Simulation summary

formula  symmetry  system  functional  remark  result  measured
HfZr2SiO8  Pm  -  hybrid DFT (HSE06)  -  computed band gap 4.5 eV  -
ScZr$_2$C$_3$  I4/mmm, tetragonal  under biaxial strain of +1.5% in the (110) plane  CHGNet 0.3.0 (machine-learned potential)  -  energy relative to the unstrained cell 5.414 meV/atom; mean in-plane stress, positive in tension 4.231 GPa  -
In$_3$GaAlAs$_5$  R3m, rhombohedral  constrained to the In$_3$GaAlP$_5$ lattice  DFT (PBEsol)  -  hole mass (harmonic mean over directions) 0.095 m_e  -
orthorhombic nickel germanide  -  +2% biaxial strain in (001), no Poisson relaxation  DFT (PBE)  doubtful  energy relative to the unstrained cell 10.27 meV/atom  -
TiMoS$_4$  P$\bar{6}$m2, hexagonal  +0.75% [1$\bar{1}$00] uniaxial strain  DFT (LDA)  doubtful: the average over energy may be far from the value at the Fermi level itself, and can even change the other way  density of states within about 0.2 eV of the Fermi level 0.233 states/eV per atom  -
RbNaPb$_2$Cl$_6$  P4/mmm, tetragonal  at 6 GPa  PBE+D3  -  electron effective mass 0.44 electron masses  -
TaWMo$_2$N$_4$  Pmm2, orthorhombic  -  DFT (r2SCAN)  -  volume 10 Å³ per atom  -
MgCdZn2O4  P3m1  +2% biaxial strain in the (11-20) plane  MACE-MPA-0 (machine-learned potential)  -  volume 14 Å³ per atom  -
ZrTi7N8  C2/m  -  GFN1-xTB (tight binding)  -  shear modulus (Hill average) 112.0 GPa; Young's modulus (Hill average) 289.1 GPa  -
Ru2GeSi  P21  -  PET-OMat-S (machine-learned potential)  -  bulk modulus 179 GPa  -
HgZnSe2  R3m  +1.6% biaxial strain in the (11-20) plane  DFT (LDA)  -  energy relative to the unstrained cell 3.744 meV/atom; mean in-plane stress, positive in tension 1.583 GPa  -
AuAlBr$_4$  R$\bar{3}$m, rhombohedral  -  PBE+D3(BJ)  -  formation energy -0.5 eV per atom  -
Cd$_2$HfTiO$_6$  R3, rhombohedral  +2% biaxial strain in (0001), no Poisson relaxation  PET-OMat-S (machine-learned potential)  -  energy relative to the unstrained cell 12.11 meV/atom; mean in-plane stress, positive in tension 7.409 GPa  -
PdNiGeSi  P4mm, tetragonal  under biaxial strain of -1.6% in the (100) plane  DFT (PBEsol)  -  lattice constant c 4.851 Å; density 8.274 g/cm³; mean distance to the nearest neighbour 2.344 Å; shortest distance from Ge to its first shell of neighbours 2.343 Å; longest distance from Ge to its first shell of neighbours 2.801 Å; strain normal to the (100) plane 2.504 %  -
gray tin (tin)  -  -  DFT (LDA)  -  volume 33 Å³ per atom  volume 34.19 Å³/atom (diffraction)
GeSi$_3$O$_8$  Immm, orthorhombic  under biaxial strain of +2.25% in the (001) plane  MACE-MPA-0 (machine-learned potential)  -  volume 9 Å³ per atom  -
MnFePt$_2$Ni$_4$  C2/m, monoclinic  +1.5% [001] uniaxial strain  MACE-MPA-0 (machine-learned potential)  -  volume 13 Å³ per atom  -
CdHgZn$_3$S$_5$  R3m, rhombohedral  under biaxial strain of -2.25% in the (11$\bar{2}$0) plane  DFT (LDA)  -  computed smallest direct gap 0.630 eV  -
NaAlSi$_2$O$_6$ jadeite  -  under biaxial strain of +0.75% in the (001) plane  mBJ  doubtful  hole mass (harmonic mean over directions) 3.528 m_e  -
GeHfO$_3$  Amm2, orthorhombic  -  DFT (PBE)  without LO-TO splitting  highest zone-center phonon 607 cm⁻¹  -
copper gallium oxide (CuGaO$_2$)  R3m, rhombohedral  -  DFT (PBE)  -  computed band gap 0.0 eV  CuGaO2 (delafossite): optical gap 3.6 eV (direct absorption edge)
zinc metasilicate (ZnSiO$_3$)  R32, rhombohedral  +2.4% [0001] uniaxial strain  HSE06@PBE  -  computed band gap 4.8 eV  -
PbSi$_5$C$_6$  P3m1, trigonal  under biaxial strain of -0.8% in the (10$\bar{1}$0) plane  DFT (PBE)  -  computed band gap 0.2 eV  -
Ge$_6$STe$_5$  P1, triclinic  under biaxial strain of +1.5% in the (001) plane  HSE06@PBE  -  computed smallest direct gap 0.887 eV  -